Calculated properties

Task: estimate the PBEsol result for TiO2 [#154] (+0.8% (0001) biaxial strain).
Answer: mean electron effective mass 1.14 electron masses
Experimentally, unstrained TiO2 (anatase, I41/amd) has an electron mass of 1 m_e (single crystal).

Q: What does PBEsol give for Li2TaNbO6 [R-3] (-1.2% uniaxial strain along [0001])?
A: The lattice constant a is 5.186 Å, the lattice constant c is 13.56 Å, the density is 6.051 g/cm³, the mean distance to the nearest neighbour is 1.980 Å, the shortest distance from Ta to its first shell of neighbours is 1.981 Å and the longest distance from Ta to its first shell of neighbours is 1.981 Å.

Task: estimate the PBE result for a sheet of Sb3ScSe2Te4 (remark: doubtful).
Answer: ionization potential 4.84 eV

Q: What does GFN1-xTB (tight binding) give for ordered W0.5Mo0.5SSe [#164] (under uniaxial strain of +0.5% in the [1-100] direction) (remark: doubtful: it relaxed to a cell whose proportions differ from the given one's by over 8%)?
A: The volume is 18.4 Å³ per atom.

Q: What does rigid-ion Morse (force field) give for ZrSn3O8 [P-4m2]?
A: The volume is 13.5 Å³ per atom.

Q: What does PBEsol give for W3ZrSi8 [#38]?
A: The calculated band gap is 0.00 eV.

Q: What does SevenNet-0 (machine-learned potential) give for SnZnMgO4 [#74]?
A: The volume is 12.2 Å³ per atom.

Q: What does PET-MAD-S 1.6+D3(BJ) (machine-learned potential) give for ZnBAlS4 [I-4]?
A: The lowest optical phonon at the zone centre (negative if imaginary) is 125.1 cm⁻¹.

Q: What does PBEsol give for B2 ScCd [Pm-3m]?
A: The elastic constant C44 is 63.75 GPa, the Poisson's ratio (Hill average) is 0.294, the longitudinal speed of sound in a polycrystal is 4.505 km/s, the transverse speed of sound in a polycrystal is 2.433 km/s and the elastic Debye temperature is 292.2 K.

Q: What does LDA give for Al3NSb2 [#156]?
A: The volume is 21.5 Å³ per atom.

Q: What does PET-OMat-S (machine-learned potential) give for LiAgB2C2 [P-3m1]?
A: The volume is 8.9 Å³ per atom.

Task: estimate the PBEsol result for Ge3SiO8 [R-3] (+1.2% biaxial strain in the (0001) plane) (remark: without LO-TO splitting).
Answer: highest zone-center phonon frequency 723 cm⁻¹

Task: estimate the PBE+U result for MgNi2F8 [I422].
Answer: volume 11.6 Å³ per atom

Q: What does PBE+D3(BJ) give for trigonal Te [#154]?
A: The volume is 32.0 Å³ per atom.
Experimentally, Te (P3221) has a volume of 33.99 Å³/atom (diffraction).

Task: estimate the PBEsol result for TlCuSe2 [#122] (-0.75% (110) biaxial strain).
Answer: lattice constant a 5.845 Å, lattice constant c 11.70 Å, density 7.080 g/cm³, mean distance to the nearest neighbour 2.460 Å, shortest distance from Tl to its first shell of neighbours 2.702 Å and longest distance from Tl to its first shell of neighbours 2.707 Å
In experiments on unstrained TlCuSe2 (chalcopyrite, I-42d), the density is 7.11 g/cm³ (low-temperature form). In experiments on unstrained TlCuSe2 (chalcopyrite, L.T., I-42d), a = 5.844, c = 11.65 Å (298 K).

Task: estimate the HSE06 result for TiSiO4 [#65].
Answer: calculated smallest direct gap 2.465 eV

Task: estimate the GLLB-SC result for a two-dimensional crystal of ZrS2 (ε_biax = -0.75% in plane).
Answer: calculated band gap 2.37 eV

Task: estimate the r2SCAN result for chalcopyrite CuInSe2 [I-42d] (-2% uniaxial strain along [001]).
Answer: volume 24.5 Å³ per atom
As measured, unstrained CuInSe2 (I-42d) has a volume of 24.26 Å³/atom (diffraction).

Q: What does PBE give for GaAlIn2Sc2N6 [#6] (-0.5% (010) biaxial strain)?
A: The calculated band gap is 1.58 eV.

Q: What does PBE+U give for NiIrO4 [#65]?
A: The formation energy is -1.19 eV per atom.

Task: estimate the PBE result for Mg2Cd4S5Te [#156].
Answer: formation energy -0.81 eV per atom

Task: estimate the PET-OMat-S (machine-learned potential) result for Ta3Ni4 [R-3].
Answer: shear modulus (Hill average) 51.55 GPa, Young's modulus (Hill average) 142.9 GPa, elastic constant C11 275.1 GPa, elastic constant C12 199.8 GPa, elastic constant C13 152.9 GPa and elastic constant C33 325.4 GPa

Task: estimate the rev-vdW-DF2 result for Sb2TiAlO6 [#25].
Answer: formation energy -2.21 eV per atom

Task: estimate the PBE result for berlinite AlPO4 [P3121] (-1% biaxial strain in the (0001) plane).
Answer: lattice constant a 5.005 Å, lattice constant c 11.21 Å, density 2.497 g/cm³, mean distance to the nearest neighbour 1.585 Å, shortest distance from P to its first shell of neighbours 1.549 Å and longest distance from P to its first shell of neighbours 1.550 Å
Experiment gives unstrained AlPO4 (berlinite, P3121) a = 4.943, c = 10.948 Å. Experiment gives unstrained AlPO4 (hexagonal, P3121) a density of 2.59 g/cm³ (298 K).

Q: What does PBEsol give for TiMgO3 [#148] (with the lattice vectors of CdTiO3)?
A: The mean distance to the nearest neighbour is 1.948 Å and the mean distance from the Mg site to its 6 nearest neighbours is 2.238 Å.

Task: estimate the PBE result for NiCo5Ru [#8].
Answer: lattice constant a 8.384 Å, lattice constant b 2.529 Å, lattice constant c 7.543 Å, density 9.482 g/cm³, mean distance to the nearest neighbour 2.488 Å and β of the conventional cell 95.56 °

Task: estimate the PBEsol result for a two-dimensional crystal of SnCuO2 (remark: doubtful).
Answer: work function 5.19 eV

Task: estimate the PBE result for Lu2FeGa3 [P63/mmc].
Answer: lattice constant a 8.759 Å and lattice constant c 6.700 Å

Q: What does PBE give for Pt3Co3Fe2 [#69] (with the lattice vectors of Fe2Co3Ni3)?
A: The density of states within about 0.2 eV of the Fermi level is 0.908 states/eV per atom and the largest spin moment on one atom is 2.588 μB.

Task: estimate the PBEsol result for ordered AlP0.25As0.5Sb0.25 [#121].
Answer: mean electron effective mass 0.22 electron masses

Q: What does CHGNet 0.3.0+D3(BJ) (machine-learned potential) give for wurtzite CdS?
A: The volume is 25.3 Å³ per atom.
When it is measured, the volume is 25.12 Å³/atom (diffraction).

Q: What does rev-vdW-DF2 give for Sc2Ge2Te5 [#164]?
A: The lattice constant a is 4.169 Å, the lattice constant c is 17.06 Å, the density is 5.646 g/cm³ and the mean distance to the nearest neighbour is 2.916 Å.